Calculations on marcasite-type ruthenium diantimonide with GGA-PBEsol yield a density of 9.082 g/cm³, a mean distance to the nearest neighbour of 2.615 Å, a lattice constant a of 5.954 Å, a lattice constant b of 6.663 Å, a lattice constant c of 3.176 Å and a mean distance from the Sb site to its 4 nearest neighbours of 2.700 Å. Experiment gives RuSb2 (Pnnm) a density of 9.063 g/cm³ (loellingite, 298 K) and a = 5.951, b = 6.674, c = 3.179 Å (diffraction, on the paper's own axes). With GGA-PBE, we obtain for Hf2SiRuN4 (Pmmm) a density of 10.54 g/cm³, a mean distance to the nearest neighbour of 2.075 Å, a lattice constant a of 3.006 Å, a lattice constant b of 4.294 Å, a lattice constant c of 6.619 Å and a mean distance from the Si site to its 6 nearest neighbours of 2.003 Å. With GGA-PBE, we obtain for In5NP2As2 (R3m) a density of 5.210 g/cm³, a mean distance to the nearest neighbour of 2.486 Å, a lattice constant a of 4.157 Å, a lattice constant c of 51.09 Å and a mean distance from the In site to its first shell of neighbours of 2.542 Å. With GGA-PBEsol, we obtain for NiAl (R-3m) a density of 5.828 g/cm³, a mean distance to the nearest neighbour of 2.482 Å, a lattice constant a of 2.702 Å, a lattice constant c of 11.58 Å and a mean distance from the Ni site to its 12 nearest neighbours of 2.592 Å. Measurements on NiAl (Pm-3m) find a density of 6.05 g/cm³.